Calculated properties

At the DFT-r2SCAN level, TlW2ReTe3 in P21/m (no spin) shows a V/N of 26.7 Å3/atom. According to HSEsol, Rb3Sb7 in R3m has a V/N of 43.1 Å3/atom. At the DFT-r2SCAN level, BaMgMnBi2 in P3m1 shows a V/N of 33.4 Å3/atom. At the r2SCAN+rVV10 level, Li5BiI2 in P63mc shows a V/N of 27.4 Å3/atom. At the DFT-PBE level, CsTiF4 in P4/mmm shows a V/N of 18.3 Å3/atom. In the lab, CsTiF4 (P4/nmm) shows a volume of 16.91 Å³/atom (diffraction). According to DFT-PBE, HfPtSi in Pnma has a V/N of 16.3 Å3/atom. In the lab, it shows a volume of 15.91 Å³/atom (diffraction). According to r2SCAN+U, MnFe2GeO6 in R3 has a V/N of 10.2 Å3/atom. At the DFT-r2SCAN level, BaPb2F6 in P3 shows a V/N of 16.4 Å3/atom. According to DFT-r2SCAN, K2ThSe3 in C2/m has a V/N of 32.5 Å3/atom. At the DFT-r2SCAN level, K2NaYP2 in P-4m2 shows a V/N of 28.8 Å3/atom. At the DFT-r2SCAN level, TiGa in I41/amd shows a V/N of 15.8 Å3/atom. According to r2SCAN+rVV10, Cs2PbNiCl6 in Fm-3m has a V/N of 28.5 Å3/atom. At the DFT-r2SCAN level, CoSe in P-3m1 shows a V/N of 21.9 Å3/atom. As measured, CoSe (P63/mmc) has a volume of 15.12 Å³/atom (diffraction). According to r2SCAN+rVV10, TlTaSe3 in Pnma has a V/N of 25.7 Å3/atom. According to DFT-HSE06, TlF in Pbcm has a V/N of 25.3 Å3/atom. In experiments on it, the volume is 21.68 Å³/atom (diffraction). At the DFT-r2SCAN level, L10 CuAu in P4/mmm shows a V/N of 14.5 Å3/atom. In experiments on it, the volume is 14.39 Å³/atom (diffraction).